Simulation summary

crystal, symmetry, case, theory, calculated smallest direct gap [eV], observed
PbSnSSe (11-20) surface, "R3m, No. 160", 8.4 Å film, hybrid DFT (HSE06), 1.574, -
MgTa2O6, P42/mnm, "(001) surface, 4.6 Å film", HSE06@PBE, 3.660, "MgTa2O6 (P42/mnm): optical gap = 4.28 eV (at an unstated temperature, from the absorption edge in transmission, on a single crystal)"
Sr2MgWO6 (100) surface, "I4/m, No. 87", 8.2 Å film, DFT (r2SCAN), 2.132, "bulk Sr2MgWO6 (I4/m): optical gap = 3.6 eV (at room temperature, from the onset of optical absorption)"
ordered Sn0.75Ge0.25Se2, "P-3m1, No. 164", -, HSE03, 0.804, -
MgSiN2, "R3m, No. 160", -, HSE06@PBE, 2.964, "MgSiN2 (Pna21): smallest direct gap = 6.35 eV (film, optical transmittance)"
Pb2SnSe3 (100) surface, "I4/mmm, No. 139", 8.6 Å film, DFT (r2SCAN), 1.157, "Pb2SnSe3 (alloy, Fm-3m): band gap = 0.1 eV (film, doped, 2 K, infrared Landau-level magneto-spectroscopy)"
B3 AlAs, -, -, HSE06@PBE, 2.756, "smallest direct gap = 3.02 eV (zincblende, 300 K, earlier measurement quoted from literature)"
ordered Sn0.5Si0.5O2, "P-421m, No. 113", -, HSE06@PBE, 3.575, -
LaSO, Cmce, "(110) surface, 5.4 Å film", HSE06@PBE, 3.273, -
Hf2ZrSe6, "R-3, No. 148", "atomically thin sheet, 2 layers", WC, 1.110, -
Li2PdH4, "I4/mmm, No. 139", -, hybrid DFT (HSE06), 3.330, -
ordered Ge0.2Si0.8 (001) surface, "C2/m, No. 12", "8.3 Å film, hydrogen-capped", DFT (PBE), 1.599, -
c-BN (110) surface, -, 19.1 Å film, DFT (LDA), 2.889, "BN (hexagonal (layered), P63/mmc): smallest direct gap = 6.42 eV (film, 300 K, photocurrent excitation spectroscopy)"
ordered In0.25Ga0.75Se, "Cm, No. 8", -, HSE06@PBE, 1.409, -
MoSeTe, "Pmn21, No. 31", "atomically thin sheet, 1 layer", HSEsol, 0.517, -
SnGeSeTe, Pm, -, GLLB-SC, 0.938, -
Mg2Zn2S3Se, P3m1, "(11-20) surface, 5.9 Å film", WC, 2.922, -
GaAlO3, "R3m, No. 160", -, HSE06+D3(BJ), 3.617, "GaAlO3 (alloy, R-3c): band gap = 6.45 eV (film, XPS energy-loss onset)"
alpha-MgH2 (100) surface, -, 11.3 Å film, HSE06@PBE, 4.715, -
AlB2N3, Cc, "(010) surface, 8.0 Å film", HSE06@PBE, 3.875, -
ordered In0.5Al0.5Sb (11-20) surface, "R3m, No. 160", 4.5 Å film, DFT (PBE), 1.369, -
4H-SiC, P63mc, "(10-10) surface, 5.4 Å film, hydrogen-capped", HSE06@PBE, 4.202, "bulk SiC (cubic, F-43m): smallest direct gap = 6.0 eV (300 K)"
Sn2Ge4Se3Te3 (010) surface, "Cm, No. 8", 12.5 Å film, DFT (PBE), 0.591, -
Al3P2As (11-20) surface, "P3m1, No. 156", 3.9 Å film, HSE06@PBE, 3.051, -